1. Sr2HfRuO6 in #123: SevenNet-0 (machine-learned potential) VRH shear modulus G 70.56 GPa, Hill-averaged Young's modulus 184.1 GPa, single-crystal elastic constant C11 255.8 GPa, single-crystal elastic constant C12 130.1 GPa, single-crystal elastic constant C13 97.17 GPa, single-crystal elastic constant C33 256.1 GPa
2. ordered CoGe0.25Si0.75 in #146, -1.5% biaxial strain in the (0001) plane: DFT (r2SCAN) a 6.160 Å, c 7.807 Å, density 7.623 g/cc, average distance from each atom to its closest neighbor 2.294 Å, d_min(Ge–first shell) 2.355 Å, longest Ge–neighbour distance in the first coordination sphere 2.735 Å
3. LaAlGe in #109, +1.5% uniaxial strain along [110]: SCAN DOS near EF (about ±0.2 eV) 0.219 states/eV per atom
4. MgGa2O4 in #160: MACE-MPA-0 (machine-learned potential) VRH shear modulus G 74.39 GPa, Hill-averaged Young's modulus 193.1 GPa, relative energy vs. the Imma polymorph 20.78 meV atom⁻¹, ν_VRH 0.298, longitudinal sound velocity vl (polycrystalline) 7.135 km s⁻¹, isotropic aggregate VS 3.829 km s⁻¹
5. YFe4Al8 in I4/mmm, +1.6% biaxial strain in the (001) plane: DFT-PBEsol perpendicular strain ε⊥ along the (001) normal -0.596 %
6. PbSiSb2 in R3m: r2SCAN+rVV10 volume per atom 35.4 A^3/atom
7. ScPb2NbO6 in #38: DFT-PBE longest Sc–neighbour distance in the first coordination sphere 2.200 Å
8. AgCuS2 in #14, -0.75% biaxial strain in the (001) plane: DFT-PBE DOS near EF (about ±0.2 eV) 0.395 states/eV per atom, total energy per atom referenced to zero strain 0.565 meV atom⁻¹, average in-plane stress (tensile positive) -0.563 GPa
9. Pb4GeSeTe4 in #160: DFT-PBEsol a 4.419 Å, c 54.69 Å, density 8.030 g/cc, average distance from each atom to its closest neighbor 3.076 Å
10. Zr4Co4BiSb3 in P-43m: RPBE volume per atom 19.7 A^3/atom
11. FeSi-type RuGe: DFT-PBE (remark: doubtful: the gap is so narrow that the bands may be crossed or inverted) calculated minimum direct band gap 0.236 eV; vs experimental value: band gap 0.15 eV (B20 cubic, ceramic, electrical resistivity)
12. wurtzite ZnO in P63mc, -0.8% uniaxial strain along [1-100]: DFT-PBE total energy per atom referenced to zero strain 0.298 meV atom⁻¹, σ_uniaxial (tensile > 0) -0.930 GPa
13. In3Ag5Se4 in #8: DFT-PBEsol volume per atom 22.8 A^3/atom
14. Cu6Hg3As4S12 in #146, +1.5% uniaxial strain along [0001]: MACE-MPA-0+D3(BJ) (machine-learned potential) (remark: without LO-TO splitting) top zone-centre optical mode 355 cm^-1
15. Sc3AlSi in Pm-3m: PET-OMat-S (machine-learned potential) longitudinal sound velocity vl (polycrystalline) 6.674 km s⁻¹, isotropic aggregate VS 3.957 km s⁻¹, Debye temperature derived from elastic moduli 448.2 K
16. LiAgB2Ge2 in P-3m1: DFT (r2SCAN) (remark: doubtful: it includes the strain energy of another functional's geometry) ΔEf 0.27 eV per atom
17. SnPtSSe3, two-dimensional structure: DFT (r2SCAN) effective mass of electrons 0.47 mₑ
18. rock-salt TaC, -2% biaxial strain in the (001) plane: DFT-PBE calculated band gap Eg 0.00 eV
19. PdNi3Sn4 in #6: DFT (r2SCAN) DOS near EF (about ±0.2 eV) 0.271 states/eV per atom
20. Ta2O5 in Pbam, -3% biaxial strain in the (001) plane: DFT-PBEsol calculated band gap Eg 2.96 eV; vs experimental value: unstrained Ta2O5 (phase not stated): band gap 3.9 eV
21. TiMoIr3Co3 in #115, -1% biaxial strain in the (001) plane: DFT-PBE volume per atom 13.0 A^3/atom
22. matlockite-type BaFI, -2.25% uniaxial strain along [110], other dimensions held: DFT (r2SCAN) (remark: doubtful) hole effective mass (harmonic mean over directions) 0.977 mₑ
23. YGaO3 in #194: DFT (r2SCAN) effective mass of electrons 0.37 mₑ
24. SrCaHf2O6 in #121: SevenNet-l3i5 (machine-learned potential) (remark: without LO-TO splitting) top zone-centre optical mode 805 cm^-1